Calculated properties

## Cu2HfSe3 (C2/m)
PET-OMat-S (machine-learned potential) results
heat of formation: -0.7 eV atom⁻¹

## VNb2 intermetallic (Cmmm, no. 65)
PBEsol results
remark: without LO-TO splitting
highest-frequency Γ mode without LO–TO splitting: 240 cm-1

## Ag2CuPSe4 (I-4, no. 82)
r2SCAN results
remark: doubtful
directionally averaged hole effective mass (harmonic mean): 0.254 m_e

## indium aluminum nitride In2AlN3 (P3m1, no. 156), P = 10 GPa
HLE17 results
calculated Eg^dir: 0.938 eV

## A15 vanadium-gallium (Pm-3n, no. 223), -3% equibiaxial strain in (001)
PET-MAD-S 1.6 (machine-learned potential) results
strain-induced change in total energy: 11.06 meV/atom
average in-plane normal stress (+ tensile, − compressive): -5.960 GPa

## GaS (R-3m)
DD-RSH-CAM results
calculated Eg^dir: 2.967 eV
observed: GaS (3-layer polytype, R-3m): band gap 2.55 eV (film, room-temperature photoluminescence)

## InGa2AlP4 (C2/m)
r²SCAN+SOC results
density of states within about 0.2 eV of the Fermi energy: 0.298 states/eV per atom

## Zr8AlIn (P4/m)
LDA results
density of states within about 0.2 eV of the Fermi energy: 1.108 states/eV per atom